Computed values

Calculations on Tl₃Co₂Mn (P4/mmm, tetragonal) with MACE-MPA-0 (machine-learned potential) yield an E_f of 0.6 eV per atom.
Calculations on UNa₂Br₆ (Fm3̄m, cubic) with TM (remark: doubtful) yield a density of states N(E) averaged over approximately E_F ± 0.2 eV of 1.036 states/eV per atom and a spin polarization near the Fermi level of 100 %.
With r2SCAN, we obtain for HfAg₃F₇ (R3m, rhombohedral) an average volume per atom of 14 Å³/atom.
With PBEsol, we obtain for Rh₃Fe (P6₃/mmc, hexagonal) (remark: not the ground state) an E_f of 0.0 eV per atom.
With HSE06, we obtain for MoKCsOF₅ (Imm2, orthorhombic) (+1% isotropic strain within the (010) plane) an a-axis lattice constant of 6.439 Å, a length of lattice vector b of 6.282 Å, a cell length c of 9.352 Å, a crystal density of 3.327 g/cm3, a nearest-neighbor distance averaged over all atoms of 2.131 Å and a distance from cesium to the closest atom in its first coordination shell of 3.141 Å.
With LDA, we obtain for an ultrathin sheet of CrAsS₄ (in the CrPS₄ lattice) a net spin moment of 0.5 μB/atom.
With r2SCAN+rVV10, we obtain for ZnPb₄Se₃Te₂ (R3̄m, rhombohedral) a hole conductivity effective mass (directional harmonic mean) of 0.157 m_e.
Calculations on Zr3GeAs (Cmcm) with PBEsol (remark: without LO-TO splitting) yield a highest Γ-point phonon frequency of 351 cm-1.
Calculations on PbWO₄ (P2₁3, cubic) with PET-OMat-S (machine-learned potential) (remark: without LO-TO splitting) yield a highest Γ-point phonon frequency of 914 cm-1. In experiments on PbWO4 (scheelite, I41/a), the highest zone-centre phonon is 906 cm⁻¹ (300 K, Raman scattering).
Calculations on GaIn₇P₂As₆ (Pmm2, orthorhombic) with PET-OMat-S (machine-learned potential) yield a Debye temperature Θ_D from the average sound velocity of 253.3 K.
Calculations on ZnCuP₂O₇ (C2/m, monoclinic) with r2SCAN (remark: not the ground state) yield a max. atomic spin moment m_s of 0.734 Bohr magnetons and an energy relative to the C2 ordering of 1.216 meV per atom.
With r2SCAN, we obtain for NaBa2O6I (Fm-3m) a calculated VBM–CBM gap of 2.7 eV.
Calculations on WS₂ (R3̄m, rhombohedral) with r2SCAN+D3(BJ) yield a density of states N(E) averaged over approximately E_F ± 0.2 eV of 0.380 states/eV per atom, a mean carrier speed at the Fermi energy of 4.678 10⁵ m/s, an isotropic shear modulus μ (Hill approximation) of 41.87 GPa, a Young's modulus (Voigt–Reuss–Hill average) of 98.55 GPa, a stiffness matrix element C11 of 188.3 GPa and a stiffness matrix element C12 of 0.02 GPa. When WS2 (P63/mmc) is measured, the Young's modulus is 302.4 GPa (monolayer).
With HSE06, we obtain for InB₂P₃ (P6₃/m, hexagonal) (remark: doubtful: it includes the strain energy of another functional's geometry) an E_f of 0.2 eV per atom.
With SevenNet-0 (machine-learned potential), we obtain for NaRb₂NF₆ (Fm3̄m, cubic) a lowest zone-centre optic mode frequency (negative when imaginary) of 87.33 cm-1.
With PET-OMat-S (machine-learned potential), we obtain for a sheet of Sn2SeTe (-1.2% biaxial strain in its plane) an elastic strain energy of 2.459 meV per atom and an average in-plane stress σ_2D (+ tensile, − compressive) of -1.350 N/m.
Calculations on NbWMoSe6 (Cm) with HSE06+D3(BJ) yield a calculated VBM–CBM gap of 0.0 eV.
Calculations on NiPdFe (I4mm, tetragonal) with r2SCAN yield a net spin moment of 1.4 μB/atom.
Calculations on RuRbCsCl₄Br₂ (I4̄m2, tetragonal) with HSEsol yield a max. atomic spin moment m_s of 1.528 Bohr magnetons.
With SCAN+rVV10, we obtain for NbScCa₂O₆ (Fm3̄m, cubic) a hole conductivity effective mass (directional harmonic mean) of 1.285 m_e.
With PBEsol, we obtain for GaB₂As₂Sb (Imm2, orthorhombic) a density of states N(E) averaged over approximately E_F ± 0.2 eV of 0.185 states/eV per atom.
Calculations on chalcopyrite AlCuSe₂ (uniaxial [001] strain of +1%) with PBEsol yield an average volume per atom of 21 Å³/atom. In experiments on unstrained AlCuSe2 (I-42d), the volume is 21.54 Å³/atom (diffraction).
Calculations on Al₅PtMoNb (Pmm2, orthorhombic) with PBEsol (remark: without LO-TO splitting) yield a highest Γ-point phonon frequency of 384 cm-1.
Calculations on MgZnAl4O8 (F-43m) (at 8 GPa) with HSE06 yield a calculated VBM–CBM gap of 6.8 eV.
With HSE06+D3, we obtain for As₂S₃ (P1̄, triclinic) (+2% isotropic strain within the (001) plane) an a-axis lattice constant of 5.904 Å, a length of lattice vector b of 9.034 Å, a cell length c of 10.51 Å, a crystal density of 3.073 g/cm3, a nearest-neighbor distance averaged over all atoms of 2.256 Å and a distance from arsenic to the closest atom in its first coordination shell of 2.251 Å. In experiments on As2S3 (P-1), a = 5.758, b = 8.717, c = 10.268 Å (single crystal, single-crystal X-ray diffraction, on the paper's own axes). In experiments on unstrained As2S3 (orpiment, P21/c), the density is 3.49 g/cm³ (specific gravity).
Calculations on C6H6In2F2O4 (P-1) with PET-OMat-S+D3(BJ) (machine-learned potential) yield an average volume per atom of 11 Å³/atom.
Calculations on Ga₂Mn₅Ge (I4̄m2, tetragonal) (biaxially strained by +2% in the (001) plane, cell otherwise fixed) with HSE06 (remark: not the ground state) yield a density of states N(E) averaged over approximately E_F ± 0.4 eV of 0.399 states/eV per atom and a max. atomic spin moment m_s of 4.499 Bohr magnetons.
With PBEsol+SOC, we obtain for Cu₃Pd₂Ni₂Mn (P4mm, tetragonal) a calculated VBM–CBM gap of 0.0 eV.
With r2SCAN+D3(BJ), we obtain for Zn₃SiS₂F₆ (P3̄m1, trigonal) an E_f of -2.1 eV per atom.
Calculations on Rh₃Cr (Pm3̄m, cubic) (+2% isotropic strain within the (001) plane) with mBEEF yield a density of states N(E) averaged over approximately E_F ± 0.2 eV of 0.958 states/eV per atom, a mean carrier speed at the Fermi energy of 5.027 10⁵ m/s, a spin polarization near the Fermi level of 24.04 % and a max. atomic spin moment m_s of 2.934 Bohr magnetons.
Calculations on Na2TlScCl6 (P4/mmm) with PET-OMAD-S (machine-learned potential) yield an average volume per atom of 31 Å³/atom.
Calculations on HgPbCdMgSe₄ (I4̄, tetragonal) (at a pressure of 1.5 GPa) with HSE06 yield a calculated VBM–CBM gap of 1.7 eV.